Simulation summary

formula; symmetry; case; theory; remark; result; experiment
BaYCuSe3; Cmcm; -; DFT (r2SCAN); -; electronic permittivity 6.76; -
InCaI₃; Cmcm, No. 63; -; DFT (r2SCAN); -; electronic permittivity by r2SCAN 4.77; -
LaPd3Pt2; Cmmm; (110) surface; DFT (LDA); -; surface energy 1.9 J/m2; -
RuAuTe₄; P2/m, No. 10; non-spin-polarized; DFT (r2SCAN); -; calculated band gap 0.0 eV; -
SnAl₈In₈Zn₇O₃₂; Fmm2, No. 42; -; r2SCANh; -; magnetic moment 0.0 μB/atom; -
Ni5Pt; Cmmm; (010) surface; DFT (r2SCAN); -; surface energy 2.4 J/m2; -
mullite-type Mn₂BiO₅; -; -; DFT (r2SCAN); -; bulk modulus 149 GPa; bulk modulus 138 GPa (synchrotron powder XRD in diamond anvil cell)
alpha-LiSiON; -; -; hybrid DFT (HSE06); -; calculated band gap 7.1 eV; -
Mo₂In₁₈TeO₃₆; P3̄, No. 147; -; hybrid DFT (HSE06); -; formation energy -1.6 eV/atom; -
VFe14Ga; Cmmm; -; DFT (r2SCAN); -; bulk modulus 166 GPa; -
LaCs₃F₆; P2₁/c, No. 14; -; DFT (r2SCAN); -; formation energy -3.5 eV/atom; -
InSbSe; Pnma, No. 62; -; hybrid DFT (HSE06); -; calculated band gap 1.4 eV; -
Sc3Pt2In3; Cmcm; -; DFT (r2SCAN); with most of the surface rearranged; "mean surface energy of the equilibrium shape 1.13 J/m²; share of the equilibrium shape on its main form of face 21 %; flatness of the equilibrium shape 1.074; elongation of the equilibrium shape 1.01; sphericity of the equilibrium shape 0.96; formation energy of a 5 nm particle -0.616 eV per atom"; -
BiSiTe3; P-31m; -; DD-RSH-CAM; -; calculated band gap by DD-RSH-CAM 0.95 eV; BiSiTe3 (R-3): band gap 0.25 eV (infrared absorption edge)
FeCo₂Ge; P4/mmm, No. 123; -; DFT (r2SCAN); -; formation energy -0.2 eV/atom; FeCo2Ge (Fm-3m): formation enthalpy -46 kJ/mol (give or take 0.022, at 298 K, by direct synthesis calorimetry)
Rh₂HfSc; Fm3̄m, No. 225; (110) face; DFT (r2SCAN); -; surface energy 1.5 J/m2; -
TiCu₂Te₃; C2/m, No. 12; -; r2SCAN+rVV10; -; "shear modulus 30 GPa; Young's modulus 75 GPa"; -
Zn₂ZrGe₂; Cmcm, No. 63; (151) face; RPBE; -; "adsorption energy of O by RPBE -0.38 eV; adsorption energy of CO by RPBE -1.04 eV; adsorption energy of O less that of CO by RPBE 0.66 eV"; -
Ti2WRh9; R3m; dilute Pt solute; DFT (r2SCAN); -; "heat of solution of Pt -0.80 eV; heat of solution of Pt at saturation 0.13 eV; change of volume by one atom of Pt 1.3 Å³"; -
Ag8BiTe6; R-3; -; r2SCAN+rVV10; -; bulk modulus 34 GPa; -
MnZrI6; P-31c; -; r2SCAN+rVV10; -; "shear modulus 9 GPa; Young's modulus 23 GPa"; -
Ta₃Bi₇O₁₈; C2/m, No. 12; Ti substitutional on Bi; r2SCAN, against HSE06's band edges; -; "defect's donor level, below the conduction-band bottom 1.00 eV; defect's acceptor level, above the valence-band top 2.54 eV; defect's deepest level, from the nearer band edge 1.00 eV"; -
In₄BaTe₇; Pmn2₁, No. 31; -; r2SCAN+rVV10; -; magnetic moment 0.0 μB/atom; -
InHg₂AgSe₄; Cm, No. 8; -; r2SCAN+rVV10; -; "density 6.93 g/cm³; energy above competing phases 29 meV/atom; cohesive energy 2.61 eV/atom; states at Fermi level 0.01 per eV per atom"; -